DFT results

crystal	space group	system	functional	remark	result	measured
TiWPtAl3	Amm2	-	r2SCAN+SOC	-	enthalpy of formation -0.51 eV/atom	-
O₄Zn₂Zr	Imma	-	r²SCAN	-	cell volume per atom 11.8 Å3/atom	-
CsNaSe	P4/nmm	-	HSE06+BSE	-	589 nm refractive index with excitonic contributions included 2.388	-
MnV₄W	F4̄3m	-	GGA-PBEsol	-	lowest zone-centre optic mode frequency (negative when imaginary) 163.9 cm-1	-
Ba₃La	Cmmm	-	DFT-LDA	-	density of states within about 0.2 eV of the Fermi energy 1.451 states/eV per atom	-
AuBi₂K₄Rb	R3̄m	-	r²SCAN	-	lowest zone-centre optic mode frequency (negative when imaginary) 27.81 cm-1	-
Mo₃Ta	Immm	[010], [001] shear strain component = +1.5%	MACE-MPA-0 (machine-learned potential)	-	lowest zone-centre optic mode frequency (negative when imaginary) 154.8 cm-1	-
Cd₃MgO₄	P4̄3m	uniaxially strained by +1.5% along [110]	HSE12	-	cell volume per atom 15.0 Å3/atom	-
CrN	P63mc	on the lattice of MoN	GGA-PBEsol	doubtful	mean nearest-neighbour (NN) spacing 1.978 Å; average Cr-site bond length (6 nearest neighbors) 2.167 Å	-
Cu₃Pt₂Rh	P4/mmm	-	GGA-PBEsol	-	cell volume per atom 13.1 Å3/atom	-
KYS2	P63/mmc	-	GGA-PBEsol	-	cell volume per atom 25.1 Å3/atom	KYS2 (R-3m): volume = 25.54 Å³/atom (293 K, diffraction)
Cd₃MgS₂Se₂	R3m	(0001) biaxial strain, ε = -2%	PET-OMat-S (machine-learned potential)	-	ΔE vs. the undeformed cell 6.578 meV/atom; average of the two in-plane principal stresses (tension taken as positive) -2.495 GPa	-
AcBiNa₂Se₄	P2/m	-	SOGGA11	-	hole effective mass (harmonic mean over directions) 0.596 m_e	-
SrZrO₃ (strontium zirconium trioxide)	Imma	-	rigid-ion Morse (force field)	-	cell volume per atom 14.1 Å3/atom	SrZrO3 (Pnma): volume = 13.79 Å³/atom (diffraction)
BaTiS₃ (barium titanium trisulfide)	C2/m	-	PET-OMAD-S (machine-learned potential)	-	bulk modulus 45 GPa	BaTiS3 (P63/mmc): bulk modulus = 55.4 GPa (powder, synchrotron XRD in a diamond anvil cell)
HMg₂P	R3̄m	-	r²SCAN	-	calculated minimum direct band gap 3.139 eV	-